## zincblende SiGe
GFN1-xTB (tight binding) results
Hill shear modulus: 39.11 GPa
E_VRH: 100.2 GPa
relative total energy (P3m1 phase taken as zero): -5.61 meV/atom

## Sn₂Ge₅Pb (P3m1)
MS2 results
N(E) within ~0.2 eV of EF: 0.240 states/eV per atom

## TiSi₂C₃ (I4̄m2), -1% (001) biaxial strain
GGA-PBE results
ε⊥ (normal to the (001) plane): 0.798 %

## Al₃PAs₂ (Cmc2₁), +3% uniaxial strain parallel to [010]
HSE06@PBE results
calculated smallest direct gap: 2.377 eV

## CoNiSi4 (C2/m)
GGA-PBE results
atomic volume: 13.0 Å^3/atom

## L10 PtZn (P4/mmm), at a pressure of 12 GPa
GGA-PBE results
atomic volume: 13.8 Å^3/atom
measured: PtZn (P4/mmm) at ambient pressure: volume 14.40 Å³/atom (diffraction)

## GeSi3 (Pmn21), +1.5% biaxial strain in the (010) plane
GGA-PBEsol results
lattice parameter a: 3.940 angstrom
b: 7.705 angstrom
c: 5.564 angstrom
crystal density: 3.084 g/cc
average nearest-neighbor distance ⟨dNN⟩: 2.372 angstrom
shortest Ge–neighbor distance in the first coordination shell: 2.406 angstrom

## ScTaO₄ (scandium tantalate) (P4̄m2), at a pressure of 2 GPa
GW (G0W0@PBE) results
calculated smallest direct gap: 4.283 eV

## ScLuAl2O6 (I-42m)
GGA-PBEsol results
electron effective mass m*: 1.17 m_e

## PtNiSi (I4̄m2)
rSCAN results
remark: doubtful: it includes the strain energy of another functional's geometry
formation energy per atom: -0.60 eV per atom

## B2 AlPd, +0.8% uniaxial strain parallel to [110]
GGA-PBEsol results
crystal density: 7.846 g/cc
average nearest-neighbor distance ⟨dNN⟩: 2.631 angstrom
shortest Pd–neighbor distance in the first coordination shell: 2.631 angstrom
longest Pd–neighbour distance in the first coordination sphere: 2.644 angstrom
strain averaged over the two transverse directions: -0.280 %
measured: unstrained AlPd (cubic, Pm-3m): density 7.812 g/cm³ (phase stable above 1128 K, X-ray)

## WAsO₄ (I4₁/a)
PET-OMAD-S (machine-learned potential) results
atomic volume: 11.2 Å^3/atom

## MgZnO₂ (P3m1)
DFT-LDA results
frequency of the lowest Γ-point optical mode (negative values denote imaginary frequencies): 134.5 cm-1
relative permittivity εr (electronic contribution, averaged over directions): 3.716

## Ti₃Co₃Ge₂Si (P6̄), +1% (0001) biaxial strain
SCAN results
N(E) within ~0.2 eV of EF: 0.736 states/eV per atom

## MgCoSn₄ (I4/mcm)
GGA-PBE results
atomic volume: 22.2 Å^3/atom

## high quartz (silicon dioxide), +0.75% uniaxial strain parallel to [11̄00]
HSE06@PBE results
calculated smallest direct gap: 7.647 eV
measured: unstrained SiO2 (P42/mnm): optical gap 8.75 eV (single crystal, 290 K, optical absorption threshold)

## TaNbCN (Pmm2), +2% uniaxial strain parallel to [010]
GGA-PBE results
atomic volume: 11.4 Å^3/atom

## Mg₂Bi (Fm3̄m)
GGA-PBE results
crystal density: 4.710 g/cc
average nearest-neighbor distance ⟨dNN⟩: 3.090 angstrom
lattice parameter a: 7.135 angstrom
average distance from the Bi site to its 8 nearest neighbors: 3.090 angstrom

## Pt₂Bi (P4/nmm)
GGA-PBE results
N(E) within ~0.2 eV of EF: 0.501 states/eV per atom

## rocksalt silver(I) fluoride (Fm3̄m)
r2SCAN+rVV10 results
atomic volume: 14.6 Å^3/atom
measured: volume 14.89 Å³/atom (diffraction)

## Na8Ag6Fe2O9 (P-3)
PBE+U results
lattice parameter a: 6.582 angstrom
c: 10.10 angstrom

## SnSi₂ (P3m1)
GGA-PBEsol results
lattice parameter a: 4.105 angstrom
c: 10.08 angstrom
crystal density: 3.946 g/cc
average nearest-neighbor distance ⟨dNN⟩: 2.467 angstrom
shortest interatomic distance involving Sn: 2.548 angstrom

## Cd₇Ge (P4/mmm)
GGA-PBE results
atomic volume: 22.8 Å^3/atom

## TaW₃S₆Te₂ (P3m1)
r2SCAN meta-GGA results
remark: doubtful
N(E) within ~0.4 eV of EF: 0.219 states/eV per atom

## K₂TaNbO₆ (Pmm2)
GGA-PBE results
atomic volume: 13.2 Å^3/atom

## ZrMoS₄ (P6̄m2)
GFN1-xTB (tight binding) results
remark: doubtful: it relaxed to a cell whose proportions differ from the given one's by over 8%
C33: 75.83 GPa
C44: 7.35 GPa

## Sc5Ge3 (P63/mcm)
r2SCAN meta-GGA results
remark: doubtful: it includes the strain energy of another functional's geometry
formation energy per atom: -0.94 eV per atom

## Ga₂PSb (P4̄m2)
GGA-PBEsol results
remark: without LO-TO splitting
highest phonon wavenumber at q = 0 (without LO–TO splitting): 323 cm-1

## ScAl₃O₆ (R3), -1.5% (0001) biaxial strain
GW (G0W0@PBE) results
calculated VBM–CBM gap: 8.25 eV

## wilkmanite (trinickel tetraselenide) (C2/m), +3% (010) biaxial strain
SevenNet-0 (machine-learned potential) results
atomic volume: 17.2 Å^3/atom
measured: unstrained Ni3Se4 (C2/m): volume 16.79 Å³/atom (diffraction)

## Mo6SbS8 (R-3), +1.5% biaxial strain in the (0001) plane
DFT-LDA results
atomic volume: 17.8 Å^3/atom

## Sr₂HfSnO₆ (I4/m)
DFT-LDA results
remark: doubtful
electron effective mass m*: 0.49 m_e